crystal & symmetry & system & theory & remark & result & experiment \\
\hline
Heusler Ru2MnGa & Fm-3m, #225 & - & PET-OMat (a learned potential that was trained on PBE), at its own relaxed structure and not DFT's & - & formation enthalpy -0.23 eV atom⁻¹ & - \\
Bi4GeTe7 & P-3m1, #164 & - & PBE & - & unit-cell parameter a 4.410 Å; c 24.923 Å & a = 4.36, c = 23.92 Å (powder XRD) \\
tetragonal CsPb2Br5 & - & cell and ions relaxed in r2SCAN+rVV10 & G0W0 from PBE & - & computed smallest valence-to-conduction band separation at the same k-point 4.84 eV & - \\
hexagonal close-packed Zr & - & - & PBEsol & - & volume 22.5 A^3/atom & volume 23.28 Å³/atom (diffraction) \\
vacancy-ordered double perovskite Rb2TeBr6 & Fm-3m, #225 & - & HSE06 & - & volume 37.0 A^3/atom & - \\
Sr(N3)2 & Fddd, #70 & - & HSEsol & - & computed smallest valence-to-conduction band separation at the same k-point 4.98 eV & - \\
Li3BO3 & P2_1/c, #14 & - & revPBE+D3 & - & unit-cell parameter a 3.185 Å; b 9.109 Å; c 8.238 Å; beta 100.47 degrees & - \\
Pb5S2I6 & C2/m, #12 & - & PBEsol & - & volume 35.0 A^3/atom & volume 35.26 Å³/atom (diffraction) \\
wurtzite AlN & P63mc & - & PBEsol & - & volume 10.5 A^3/atom & volume 10.43 Å³/atom (diffraction) \\
NbAu2 & P6/mmm & - & HSEsol & - & volume 16.6 A^3/atom & volume 16.69 Å³/atom (diffraction) \\
NaCl-type SrS & - & - & B3LYP & - & clamped-ion dielectric permittivity ε(∞) 4.09 & electronic permittivity 4.36 (rock-salt) \\
thortveitite-type Mn2P2O7 & C2/m, #12 & - & revPBE+D3 & D3 may have made this false & unit-cell parameter a 6.682 Å; b 8.571 Å; c 4.545 Å; beta 102.81 degrees & a = 6.62, b = 8.578, c = 4.538 Å (powder, 296 K, X-ray diffraction, on the paper's own axes) \\
defect chalcopyrite HgIn2Te4 & I-4, #82 & - & HSE06 & - & unit-cell parameter a 6.355 Å; c 12.549 Å & a = 6.186, c = 12.37 Å (defect chalcopyrite, 298 K, structure assignment marked uncertain) \\
Ba5In4Te4S7 & Imm2, #44 & - & B3LYP & - & computed band gap 2.30 eV & band gap 2.13 eV (optical absorption edge) \\
SbSBr & Pnma, #62 & - & HSE06 & - & formation enthalpy -0.46 eV atom⁻¹ & - \\
matlockite-type PbBrF & - & - & r2SCAN+rVV10 & - & K_0 49 GPa & - \\
hexagonal La2O2S & P-3m1 & - & PBE & - & formation enthalpy -3.16 eV atom⁻¹ & formation enthalpy -1724 kJ/mol (powder, average of compiled experimental values) \\
CdI2-type GeI2 & P-3m1, #164 & - & optB88-vdW & - & unit-cell parameter a 4.268 Å; c 6.916 Å & a = 4.249 Å (CdI2 type) \\
KSb & P2_1/c, #14 & - & vdW-DF2 & - & computed band gap 0.58 eV & band gap 0.9 eV \\
gaspéite (NiCO3) & - & - & HSEsol & - & unit-cell parameter a 4.557 Å; c 14.514 Å & a = 4.598, c = 14.723 Å (calcite type, 299 K, X-ray diffraction) \\
A15 Mo3Ga & Pm-3n, #223 & - & HSE06 & - & formation enthalpy -0.18 eV atom⁻¹ & formation enthalpy -66.4 kJ/mol, or -0.172 eV/atom (powder, high-temperature direct synthesis calorimetry) \\
spinel CdFe2O4 & - & - & PBE0 & - & Fe spin moment 4.06 μ_B & - \\
TiBr4 & Pa-3 & - & r²SCAN & - & E_coh 3.37 eV atom⁻¹ & cohesive energy 3.13 eV per atom (heats of formation) \\
TiOBr & Pmmn, #59 & cell and atomic positions from r²SCAN+U+rVV10 & r2SCANh & - & computed band gap 1.54 eV & band gap 1.65 eV (bulk) \\
hexagonal WC & P-6m2 & - & revPBE & - & K_0 377 GPa & bulk modulus 439 GPa (hexagonal) \\
α-MnMoO4 & C2/m, #12 & - & vdW-DF-cx & - & unit-cell parameter a 10.421 Å; b 9.415 Å; c 7.123 Å; beta 107.13 degrees & a = 10.469, b = 9.516, c = 7.143 Å (single crystal, single-crystal X-ray diffraction, on the paper's own axes) \\
hcp CrH & - & - & r²SCAN & - & isotropic shear modulus 98.9 GPa; tensile modulus (isotropic) 213 GPa; Poisson's ratio (polycrystalline average) 0.0773; C11 206 GPa; C12 4.4 GPa; C13 34.6 GPa & - \\
BaPd(IO3)4 & P1, #1 & - & r2SCANh & - & volume 16.8 A^3/atom & volume 16.60 Å³/atom (293 K, diffraction) \\
bunsenite (NiO) & - & - & RPBE & of the electrons alone, at long wavelengths & refractive index 3.87; birefringence Δn 0.000 & refractive index 2.37 (at 670.8 nm), size of the birefringence 0.003 (at 590 nm, thin layer, single antiferromagnetic domain below Néel temperature, optic axis [111], approximate) \\
tetragonal CaWO4 & - & - & r²SCAN & - & E_coh 6.44 eV atom⁻¹ & - \\
KB6 & Pm-3m, #221 & - & PBEsol & - & volume 10.6 A^3/atom & - \\
cubic spinel CdCr2O4 & - & - & BLYP & - & ω_max(Γ) with LO-TO splitting 631 cm-1 & - \\